Computed values

PtS2 [P-3m1], nanosheet, 2 layers by PBE+D3(BJ) -> theoretical band gap 0.79 eV; vs experimental value: PtS2 (P-3m1): optical gap 1.6 eV (nanostructure, 1 layer)
InGaAlP3 [P3m1], (11-20) surface, 7.9 Å film by LDA -> theoretical band gap 1.25 eV
Bi2Te2Se [R-3m], nanosheet, 1 layer by HSE06 -> theoretical band gap 1.39 eV; vs experimental value: bulk Bi2Te2Se (kawazulite, rhombohedral tetradymite-type, R-3m): band gap 0.3 eV (single crystal, 295 K, infrared reflectance with Kramers-Kronig analysis)
HfO2 [Pbca], (001) surface, 5.0 Å film by HSE06@PBE -> theoretical band gap 5.00 eV; vs experimental value: HfO2 (phase not stated): band gap 6.0 eV (gate oxide)
β-InSe by HSE06 -> theoretical band gap 1.08 eV; vs experimental value: band gap 1.34 eV (12 K, photoluminescence)
In5AlN6 [P-4m2] by LDA (remark: doubtful: so small a gap may close between the k-points) -> theoretical band gap 0.03 eV
ZrO2, film, in (100) orientation,, about 8 Å thick, with S for the outermost O by HSE06@PBE -> theoretical band gap 2.52 eV
Co3Al2Fe [P-3m1] by PBEsol -> theoretical band gap 0.00 eV
Sn2SiGe3 [Cm] by r2SCAN -> theoretical band gap 0.00 eV
InCl [P2_1/m] by HSE06@PBE -> theoretical band gap 1.75 eV
BaCa2F6 [Immm], (010) surface, 11.7 Å film by PBE -> theoretical band gap 5.19 eV
AlRhTa2O8 [Imm2] by HSE06@PBE -> theoretical band gap 2.81 eV
α-GaTe, nanosheet, 2 layers by HSE06@PBE (remark: doubtful: the k-mesh, or the interpolation on it, may be too coarse) -> theoretical band gap 1.46 eV; vs experimental value: GaTe (C2/m): band gap 1.67 eV (nanostructure, 4 layers, room-temperature photoluminescence peak)
HfS2, nanosheet by HSEsol -> theoretical band gap 1.92 eV
LiFeO2 [R-3m], (11-20) surface, 8.4 Å film by PBEsol -> theoretical band gap 0.00 eV
L10 PdNi [P4/mmm], (110) surface, 5.6 Å film by RPBE -> theoretical band gap 0.00 eV
Mo2CoPtSi8 [P2/m] by PBE -> theoretical band gap 0.00 eV
Ta3Nb2VN6 [P-6] by r²SCAN+rVV10 -> theoretical band gap 0.00 eV
B2 AlRu, (110) surface, 10.5 Å film by PBE -> theoretical band gap 0.00 eV; vs experimental value: bulk AlRu (Pm-3m): band gap 0 eV (metallic, no gap)
Hf2Zr3Si2N3 [Immm] by PBEsol -> theoretical band gap 0.00 eV
wolframite InTaO4 [P2/c] by optB88-vdW -> theoretical band gap 3.55 eV
rutile GeO2 [P4_2/mnm], (100) surface, 6.6 Å film by HSE06@PBE -> theoretical band gap 4.03 eV; vs experimental value: bulk GeO2 (rutile, P42/mnm): band gap 4.68 eV
Al4AsSb3 [Cm], (010) surface, 4.3 Å film by TPSS -> theoretical band gap 1.59 eV
AlBAs2 [R3m] by HSE06 -> theoretical band gap 1.19 eV